Computed values

| Crystal | Symmetry | Case | experimental value | Theory | Remark | Result |
|---|---|---|---|---|---|---|
| TiTaNbAl9 | Fmm2 | +3% shear strain between [001] and [010] | - | r²SCAN | - | mean distance to the nearest neighbour 2.695 Å; shortest distance from Ta to its first shell of neighbours 2.707 Å; longest distance from Ta to its first shell of neighbours 2.907 Å |
| Sb2SSe2 | P3m1 | at 3 GPa | - | PBE+D3(BJ) | - | lattice constant a 3.896 Å; lattice constant c 9.264 Å; density 5.911 g/cm³; mean distance to the nearest neighbour 2.747 Å; mean distance from the Sb site to its first shell of neighbours 2.782 Å |
| PbCaZr2O6 | Cmmm | - | - | r²SCAN+rVV10 | - | volume 13.6 Å³ per atom |
| Ta2O5 | Pbam | +1.2% biaxial strain in the (010) plane | unstrained Ta2O5 (Amm2): band gap 4.0 eV (powder, diffuse reflectance) | HSE06@PBE | - | calculated smallest direct gap 4.816 eV |
| Cd3SeTe2 | P3m1 | at 1.5 GPa | - | DFT-LDA | - | lattice constant a 4.410 Å; lattice constant c 10.78 Å; density 6.141 g/cm³; mean distance to the nearest neighbour 2.670 Å; shortest distance from Te to its first shell of neighbours 2.732 Å; longest distance from Te to its first shell of neighbours 2.757 Å |
| Co2CdZnO4 | Cm | - | - | PET-OMat-S (machine-learned potential) | not the ground state | bulk modulus 116 GPa |
| BaLaFe2O6 | Fm-3m | -1% uniaxial strain along [111] | - | SevenNet-l3i5 (machine-learned potential) | - | volume 12.5 Å³ per atom |
| Ru5Rh3 | Im-3m | - | - | r²SCAN+rVV10 | - | spin polarisation near the Fermi level -18.51 %; largest spin moment on one atom 1.427 μB |
| LiNbS3 | R3c | +1.5% biaxial strain in the (0001) plane | - | GGA-PBE | - | volume 20.0 Å³ per atom |
| Y6ScGaN8 | C2/m | - | - | PET-OMat-S+D3(BJ) (machine-learned potential) | - | volume 13.4 Å³ per atom |
| ordered Mg0.75Zn0.25O | P3m1 | -3% biaxial strain in the (11-20) plane | - | PET-OMAD-S (machine-learned potential) | - | volume 11.6 Å³ per atom |
| B2 RuSi | - | -4.5% uniaxial strain along [001] | - | GGA-PBEsol | - | lowest optical phonon at the zone centre (negative if imaginary) 259.9 cm⁻¹ |
| ordered Sn0.1Si0.4Ge0.5 | I-4 | - | - | r²SCAN | - | calculated band gap 0.78 eV |
| Mn2PdAg3O6 | C2/m | - | - | PBE+U | - | lattice constant a 5.720 Å; lattice constant b 8.984 Å; lattice constant c 6.410 Å; β of the conventional cell 102.3 ° |
| TaCu | P-6m2 | - | - | MACE-MPA-0 (machine-learned potential) | without LO-TO splitting | top optical phonon 163 cm⁻¹ |
| LaPd2 | P6/mmm | -2% biaxial strain in the (0001) plane | - | GGA-PBEsol | - | strain normal to the (0001) plane 2.973 % |